First-principles data

1. Li4CrOsO6 (space group C2): r2SCAN+U shifted to the HSE06 gap lowest photon energy with direct absorption coefficient α_dir ≥ 1 μm⁻¹ 2.94 eV, theoretical absorption threshold measured from the band-gap energy 0.09 eV, lowest photon energy with direct absorption coefficient α_dir ≥ 10 μm⁻¹ 3.24 eV, α at 589 nm (direct transitions only) 0.00 per μm, limiting efficiency of a 0.5-micrometre-thick solar cell based on the direct absorption spectrum 5.1 %
2. EuHI (space group P4/nmm): HSE theoretical electronic band gap 2.58 eV
3. Ba2Pd4AgSb3 (space group P-4m2): r²SCAN absorptive part of the interband relative permittivity at 0.5 eV 44, absorptive part of the interband relative permittivity at 0.75 eV 29, absorptive part of the interband relative permittivity at 1 eV 19, absorptive part of the interband relative permittivity at 1.25 eV 15, absorptive part of the interband relative permittivity at 1.5 eV 12, absorptive part of the interband relative permittivity at 2 eV 11
4. Ge2Ta2O8(SO4) (space group Cc): r²SCAN effective electron mass at 11° to the [10−1] direction 8.0 m₀, effective electron mass at 22° to the [101] direction 8.5 m₀, electron effective mass along b 11 m₀
5. Ba3Ga10GeO20 (space group C2/m): r²SCAN C46 4.5 GPa
6. BaCu (space group P63/mmc): r2SCAN+rVV10 λ at the reflectance dip 440 nm, R_min at the reflectivity dip 37 %
7. Sr2SiS4 (space group Ama2): r²SCAN non-SOC r2SCAN band gap 3.80 eV; vs expt.: Sr2SiS4 (monoclinic P21/m): band gap 4.35 eV (powder, diffuse reflectance)
8. La3WO6(BO3) (space group P63): r2SCAN shifted to the HSE06 gap long-wavelength index of refraction 2.02, optical dielectric constant 4.09, refractive index at 589 nm 2.06, double refraction at long wavelengths 0.038, double refraction for 589 nm light 0.044, Abbe no. 34
9. ZnGa4Al4 (space group I4/mmm): r²SCAN cell volume per atom 16.5 Å3/atom
10. Ti5Co6In (space group Cmmm): r²SCAN mean net atomic charge of Ti from Bader analysis 1.35 e, mean net atomic charge of Co from Bader analysis -1.11 e, mean net atomic charge of In from Bader analysis -0.04 e
11. Li2Al2CrSbO8 (space group Cm): r2SCAN+U per-atom electron population of the occupied Sb(5p) states 1.1, occupied Sb 5p band center relative to the valence band maximum -5.70 eV, per-atom electron population of the occupied O(2p) states 5.1, occupied O 2p band center relative to the valence band maximum -3.47 eV
12. AlF3 (space group Im-3): r²SCAN cell volume per atom 11.0 Å3/atom; vs expt.: AlF3 (R-3c): volume 10.90 Å³/atom (diffraction)
13. La2Al2Ge2C (space group C2/m): r²SCAN mean net atomic charge of La from Bader analysis 1.59 e, mean net atomic charge of Al from Bader analysis 1.90 e, mean net atomic charge of Ge from Bader analysis -2.22 e, mean net atomic charge of C from Bader analysis -2.56 e
14. LiMnVF6 (space group P321): r2SCAN+U depth of the other spin channel's band edge below the valence band maximum 0.42 eV, energy of the other spin channel's band edge above the conduction band minimum 1.27 eV
15. Sc4Sn3 (space group I-43d): r²SCAN mean net atomic charge of Sc from Bader analysis 1.45 e, mean net atomic charge of Sn from Bader analysis -1.94 e
16. RbV2AsO8 (space group P-3): r²SCAN rubidium electric field gradient (V_zz) 1.56 ×10²¹ V/m², EFG asymmetry (Rb) 0.00, magnitude of the Rb quadrupole coupling constant 5.02 MHz, position of the highest-frequency peak in the rubidium NQR spectrum 2.51 MHz, vanadium electric field gradient (V_zz) -1.74 ×10²¹ V/m², EFG asymmetry (V) 0.00